First-principles data

BEEF-vdW gives niobium tetratelluride (space group P4/mcc) a cell volume per atom of 31 Å^3/atom. As measured, NbTe4 (P4/mcc) has a volume of 27.67 Å³/atom (diffraction). DFT-PBEsol predicts that Ni5Ga6 (space group Immm) has a cell volume per atom of 13 Å^3/atom. SG4 predicts that Ce$_{2}$CoIr$_{3}$B$_{4}$C$_{2}$ (space group C222) has a cell volume per atom of 12 Å^3/atom. DFT-r2SCAN gives A15 Nb$_{3}$Pb (space group Pm$\bar{3}$n) a cell volume per atom of 19 Å^3/atom. When Nb3Pb (Pm-3n) is measured, the volume is 18.96 Å³/atom (diffraction). DFT-HSE06 predicts that GaAl$_{3}$AsP$_{2}$Bi (space group Cm) has a cell volume per atom of 24 Å^3/atom. DFT-HSE06 predicts that Ni6In2Sn3Sb (space group Pmm2) has a cell volume per atom of 17 Å^3/atom. PET-MAD-S 1.6 (machine-learned potential) predicts that Ru$_{5}$Ge (space group P2/m) has a cell volume per atom of 14 Å^3/atom. DFT-PBEsol predicts that CaAl2O4 (space group P21/m) has a cell volume per atom of 10 Å^3/atom. As measured, CaAl2O4 (P21/c) has a volume of 12.76 Å³/atom (diffraction).